Computed values

1. (100)-oriented NdRh₂B₂C surface (space group I4/mmm), thickness t = 5.7 Å: PBEsol net magnetic moment 0.53 μB per atom
2. In₃Al₂NP₄ (space group Cm): PBEsol shear modulus (Hill average) 39.99 GPa, Young's modulus (Hill average) 103.5 GPa, Poisson's ratio (Hill average) 0.294, Vickers hardness (empirical estimate) 6.038 GPa, longitudinal speed of sound in a polycrystal 5.671 km/s
3. (112̄0)-oriented ZrMo₂SiC₄ surface (space group P3m1), thickness t = 6.8 Å: PBEsol work function 4.08 eV
4. Ti₂GaC MAX phase (space group P6₃/mmc): r2SCAN+SOC density of states within about 0.4 eV of the Fermi level 0.357 states/eV per atom
5. (101)-oriented Sc₅Ru₄Ga surface (space group P4/mmm), thickness t = 9.4 Å: LDA density of states within about 0.2 eV of the Fermi level 0.822 states/eV per atom
6. wolframite-type GaTaO₄, point defect P_Ga, on 1 of 4 sublattice sites: HSE06 calculated widest gap near the Fermi level 2.716 eV, calculated gap between filled and empty levels 2.716 eV [measured: undoped GaTaO4 (P2/c): band gap = 4.61 eV (powder, diffuse reflectance)]
7. Cu8P (space group I4/mmm), neutral Cu vacancy (next to 11 Cu and 1 P), 27-atom cell, P-rich: PET-OMAD-S (machine-learned potential) formation energy 0.94 eV
8. (100)-oriented GaI₂ surface (space group C2), thickness t = 8.2 Å: rMS-RPBEl ionization potential 6.37 eV
9. MgSc2Fe (space group P4/mmm), (110) surface, 11.0 Å film: r2SCAN mean distance to the nearest neighbour 2.725 Å, distance between the film's outermost nuclei 8.960 Å, shortest distance between two atoms 2.484 Å
10. ZrTi₃Nb₃ (space group P2₁/m): PBEsol (remark: without LO-TO splitting) highest zone-center phonon frequency 245 cm⁻¹
11. ZrPdSn (space group Pnma), (001) surface, 11.8 Å film: vdW-DF2 (remark: doubtful: it includes the strain energy of another functional's geometry) surface energy 0.87 J/m²
12. (110)-oriented Nb₂IrPd surface (space group P4/mmm), thickness t = 7.9 Å: PET-MAD-S 1.6 (machine-learned potential) surface energy 2.44 J/m²
13. (101)-oriented TiNiCu₂ surface (space group P4/nmm), thickness t = 8.8 Å: PET-OMat-S (machine-learned potential) surface energy 2.16 J/m²
14. Y2Ga4ScAlN8 (space group Amm2): HSE06+BSE reflectance at 589 nm 19.59 %, refractive index at 589 nm 2.588
15. SrLaY2Co (space group P4/mmm), neutral Sr vacancy, 30-atom cell: r2SCAN+rVV10+SOC density of states within about 0.4 eV of the Fermi level 1.088 states/eV per atom
16. (101)-oriented FeIn₂S₄ surface (space group I4̄2m), thickness t = 14.8 Å: PBEsol+DMFT calculated band gap 0.64 eV [measured: bulk FeIn2S4 (alloy, Fd-3m): band gap = 1.38 eV (300 K, optical transmission)]
17. HfZrSnS₆ (space group R3): SevenNet-l3i5+D3(BJ) (machine-learned potential) volume 22.1 Å³ per atom
18. Au₃Sn₂Ge₂ (space group C2/m): PBEsol shortest distance between two atoms 2.494 Å
19. SrIrBN (space group P4/nmm), C substituting for N, 1 in 8: HSE06 substitution energy 3.75 eV
20. Mg₆LaCu₂ (space group P4/mmm), point defect Cd_Mg (site 2 of 3), on 1 of 24 sublattice sites: HSE06 substitution energy -0.32 eV
21. Ca₂NbPt₃Ge₄ (space group P4̄m2), neutral point defect V_Ge (site 1 of 3), supercell size: 30 atoms, reference: pure elements: PBEsol formation energy 1.18 eV
22. Mg₂HgZnS₄ (space group I4̄2m), point defect Au_Zn, on 1 of 5 sublattice sites: TPSS net spin moment of the cell 0.999 μB, largest spin moment on one atom 0.262 μB
23. Ti₂Ta (space group P2₁/m): r2SCAN lattice constant a 8.557 Å, lattice constant b 4.472 Å, lattice constant c 11.59 Å
24. rock salt ScS (space group Fm3̄m), point defect In_Sc, on 1 of 27 sublattice sites: HSE06 substitution energy 3.77 eV